Computed values

Crystal & Symmetry & Case & Functional & Result & expt. \\
\hline
AlAuZn$_{2}$Te$_{4}$ & Pmn2$_{1}$ & temperature: 300 & r2SCAN+rVV10 & κ$_{ph}$ ∥ c (300 K, BTE, r2SCAN) 1.32 W m-1 K-1 & - \\
Zr$_{4}$MgN$_{6}$ & C2/m & temperature: 300 & r2SCAN meta-GGA & κ$_{ph}$ ∥ c (300 K, BTE, r2SCAN) 5.29 W m-1 K-1 & - \\
BeB$_{2}$O$_{4}$ & R$\bar{3}$ & temperature: 300, grain: 1000 & r2SCAN meta-GGA & κ$_{ph}$ ∥ c (300 K, BTE, r2SCAN) 129.29 W m-1 K-1 & - \\
normal spinel magnesium indium oxide & - & temperature: 300 & r2SCAN meta-GGA & κ$_{ph}$ ∥ c (300 K, BTE, r2SCAN) 24.69 W m-1 K-1 & - \\
IrRhS$_{3}$ & R$\bar{3}$ & temperature: 300 & r2SCAN+rVV10 & κ$_{ph}$ ∥ c (300 K, BTE, r2SCAN) 24.67 W m-1 K-1 & - \\
thortveitite-type yttrium disilicate & - & temperature: 300 & r2SCAN meta-GGA & κ$_{ph}$ ∥ c (300 K, BTE, r2SCAN) 8.38 W m-1 K-1; κ$_{lat}$/α$_{linear}$ (r2SCAN, 300 K) 4.92 MW/m & thermal conductivity 6.3 W/(m K) (polycrystal, 295 K, steady-state thermoreflectance) \\
ordered Mg$_{0.5}$Hg$_{0.5}$As$_{4}$ & P2$_{1}$ & temperature: 300 & r2SCAN meta-GGA & κ$_{ph}$ ∥ c (300 K, BTE, r2SCAN) 0.64 W m-1 K-1 & - \\
spinel MgGa2O4 & Fd-3m & temperature: 300 & r2SCAN meta-GGA & κ$_{ph}$ ∥ c (300 K, BTE, r2SCAN) 22.40 W m-1 K-1; κ$_{lat}$/α$_{linear}$ (r2SCAN, 300 K) 3.37 MW/m & thermal conductivity 16.26 W/(m K) (spinel, single crystal, 298 K) \\
kyanite (Al$_{2}$SiO$_{5}$) & - & temperature: 300 & r2SCAN meta-GGA & κ$_{ph}$ ∥ c (300 K, BTE, r2SCAN) 24.41 W m-1 K-1 & thermal conductivity 12.3 W/(m K) (polycrystal, 308 K, steady-state) \\
NbTaNa$_{2}$O$_{4}$ & P$\bar{3}$m1 & temperature: 300 & r2SCAN meta-GGA & κ$_{ph}$ ∥ c (300 K, BTE, r2SCAN) 3.46 W m-1 K-1 & - \\
sulvanite-type copper tantalum telluride & - & temperature: 300 & r2SCAN+rVV10 & κ$_{ph}$ ∥ c (300 K, BTE, r2SCAN) 5.07 W m-1 K-1 & - \\
Zn10Ni3O16 & C2/m & temperature: 300 & r2SCAN meta-GGA & κ$_{ph}$ ∥ c (300 K, BTE, r2SCAN) 1.77 W m-1 K-1 & - \\
AlGaO$_{3}$ & R$\bar{3}$ & temperature: 300 & r2SCAN meta-GGA & κ$_{ph}$ ∥ c (300 K, BTE, r2SCAN) 17.59 W m-1 K-1 & - \\
RbNaAl₂Bi₂Sb₆ & Pmn2₁ & temperature: 300 & r2SCAN+rVV10 & κ$_{ph}$ ∥ c (300 K, BTE, r2SCAN) 0.42 W m-1 K-1 & - \\
ZnSb$_{2}$ & Pna2$_{1}$ & temperature: 300 & r2SCAN meta-GGA & κ$_{ph}$ ∥ c (300 K, BTE, r2SCAN) 7.70 W m-1 K-1 & - \\
Th$_{3}$Bi$_{2}$La$_{5}$SbO$_{8}$Te & P4mm & temperature: 300 & r2SCAN meta-GGA & κ$_{ph}$ ∥ c (300 K, BTE, r2SCAN) 1.33 W m-1 K-1 & - \\